{"compound": "gamma-TaNO", "system": "+1.6% biaxial strain in the (001) plane", "method": "GGA-PBEsol", "cell volume per atom [Å³/atom]": 13.7, "measured": "unstrained TaNO (C2/m): volume 13.51 Å³/atom (diffraction)"}
{"compound": "Ge2Si3C3Sn2", "space_group": "R3m", "system": "+1% biaxial strain in the (0001) plane", "method": "PET-OMat-S (machine-learned potential)", "cell volume per atom [Å³/atom]": 17.4}
{"compound": "Cu5Ni", "space_group": "C2/m", "system": "-0.75% biaxial strain in the (001) plane", "method": "PET-OMat-S (machine-learned potential)", "cell volume per atom [Å³/atom]": 11.5}
{"compound": "FeCo", "space_group": "Pm-3m", "method": "MACE-MPA-0 (machine-learned potential)", "remark": "doubtful: the cells may differ in a second way, such as a distortion that only some of them made, so their differences needn't come from the stated change", "cell volume per atom [Å³/atom]": 11.7, "measured": "volume 11.66 Å³/atom (diffraction)"}
{"compound": "ferroelectric lithium metatantalate", "space_group": "R3c", "method": "AM05", "cell volume per atom [Å³/atom]": 10.6, "measured": "volume 10.57 Å³/atom (293 K, diffraction)"}
{"compound": "Ta3CN2", "space_group": "Amm2", "system": "+0.8% uniaxial strain along [100]", "method": "GGA-PBEsol", "cell volume per atom [Å³/atom]": 11.5}
{"compound": "BiLi7O6", "space_group": "R3", "method": "GGA-PBE", "cell volume per atom [Å³/atom]": 10.1}
{"compound": "RuWO4", "space_group": "P-421m", "method": "GGA-PBEsol", "cell volume per atom [Å³/atom]": 10.7}
{"compound": "NaInO", "space_group": "P4/mmm", "method": "MACE-MPA-0 (machine-learned potential)", "cell volume per atom [Å³/atom]": 16.7}
{"compound": "MgCdGe2P4", "space_group": "I-4", "system": "+1.2% biaxial strain in the (001) plane", "method": "GGA-PBEsol", "cell volume per atom [Å³/atom]": 22.2}
{"compound": "ilmenite-type calcium tin oxide", "system": "at 6 GPa", "method": "PBE+D3(BJ)", "cell volume per atom [Å³/atom]": 13.1, "measured": "CaSnO3 (R-3) at ambient pressure: volume 13.29 Å³/atom (diffraction)"}
{"compound": "ordered Si0.5Ge0.5", "space_group": "I-4m2", "method": "r²SCAN", "cell volume per atom [Å³/atom]": 21.4}
{"compound": "FeCoNi", "space_group": "I4mm", "system": "+1% biaxial strain in the (100) plane", "method": "SevenNet-0 (machine-learned potential)", "cell volume per atom [Å³/atom]": 11.1}
{"compound": "AlGaNSb", "space_group": "P3m1", "method": "PET-OMat-S (machine-learned potential)", "cell volume per atom [Å³/atom]": 18.5}
{"compound": "GaTlSeTe", "space_group": "Fmmm", "method": "GGA-PBEsol", "cell volume per atom [Å³/atom]": 27.5}
{"compound": "Ti2SrBaS6", "space_group": "P-6m2", "method": "GGA-PBEsol", "cell volume per atom [Å³/atom]": 21.4}